Measurements on KCrO2 (R-3m) find a volume of 11.97 Å³/atom (diffraction).
Task: estimate the r²SCAN+U result for KCrO2 (space group R-3m).
Answer: volume per atom 12 A^3/atom

Q: What does DFT-r2SCAN give for CaPd4RbTl2 (space group P2/m, No. 10)?
A: The volume per atom is 26 A^3/atom.

In experiments on Bi2Br9Cs3 (P-3m1), the optical gap is 2.84 eV (at the exciton peak, at room temperature, by spectroscopic ellipsometry, on a single crystal).
Q: What does r²SCAN+rVV10 give for Bi2Br9Cs3 (space group R3m, No. 160)?
A: The theoretical bandgap is 2.9 eV.

Task: estimate the DFT-r2SCAN result for GaLuPt (space group P-62m, No. 189).
Answer: net spin moment 0.0 μ_B/atom

Experimentally, Nb2O6Sr (P21/c) has a volume of 13.18 Å³/atom (diffraction).
Q: What does DFT-r2SCAN give for monoclinic Nb2O6Sr?
A: The volume per atom is 13 A^3/atom.

Q: What does r²SCAN+rVV10 give for Fe4Na5O8 (space group P1, No. 1)?
A: The volume per atom is 13 A^3/atom.

Q: What does DFT-r2SCAN give for LaNi4PdSb3 (space group Cmcm, No. 63) (without spin polarization)?
A: The E_form is -0.5 eV/atom.

Q: What does DFT-PBE give for Ag2S2SeSn (space group Cc, No. 9)?
A: The E_form is -0.2 eV/atom.

Q: What does DFT-r2SCAN give for KTaB2O6 (space group Pmn21)?
A: The net spin moment is 0.0 μ_B/atom.

Task: estimate the DFT-HSE06 result for N8Na4Si5 (space group C2, No. 5).
Answer: volume per atom 11 A^3/atom

Experiment gives AuBr4K (P21/c) a volume of 31.79 Å³/atom (293 K, diffraction).
Q: What does DFT-PBE give for AuBr4K (space group I4/mcm, No. 140)?
A: The volume per atom is 37 A^3/atom.

Q: What does DFT-r2SCAN give for CsFeSe4V (space group I-4, No. 82)?
A: The net spin moment is 0.0 μ_B/atom.

Q: What does DFT-PBE give for Sr2Rh5B4 (space group Fmmm)?
A: The rigidity modulus is 80.6 GPa and the Young's modulus is 205 GPa.

Task: estimate the HSEsol result for Ag2KNbS4 (space group I-42m, No. 121).
Answer: theoretical bandgap 1.5 eV

Task: estimate the r²SCAN+U result for CoO3Pr (space group Pnma, No. 62) (remark: 4f moments left out).
Answer: net spin moment 0.0 μ_B/atom

Q: What does r²SCAN+rVV10 give for tetragonal OSZr (space group P4/nmm, No. 129)?
A: The net spin moment is 0.0 μ_B/atom.

Q: What does r²SCAN+rVV10 give for Br2O2U (space group Pnma, No. 62)?
A: The net spin moment is 0.0 μ_B/atom.

Task: estimate the DFT-r2SCAN result for NaLiSr2F6 (space group P21/c).
Answer: energy above the convex hull of competing phases 55 meV/atom

Task: estimate the DFT-PBEsol result for Li3N4VZn2 (space group C2, No. 5).
Answer: E_form -0.6 eV/atom

Task: estimate the DFT-r2SCAN result for Br2CrP2Si2 (space group Cm, No. 8).
Answer: E_form -0.5 eV/atom

Q: What does DFT-HSE06 give for Lu2O2Se (space group P-3m1, No. 164)?
A: The theoretical smallest direct band-gap energy E_g,dir is 3.15 eV.

Task: estimate the DFT-HSE06 result for Br6NbTe2 (space group P-1, No. 2).
Answer: theoretical bandgap 1.3 eV

Q: What does DFT-r2SCAN give for EuFe4P4Sr (space group P4/mmm, No. 123)?
A: The density is 5.69 g cm⁻³, the crystal binding energy relative to isolated atoms is 4.42 eV/atom and the density of states at the Fermi level is 0.233 per eV per atom.

Q: What does r²SCAN+D3 give for LiCl·6H2O (space group C2, No. 5)?
A: The density is 1.66 g cm⁻³ and the energy above the convex hull of competing phases is 26 meV/atom.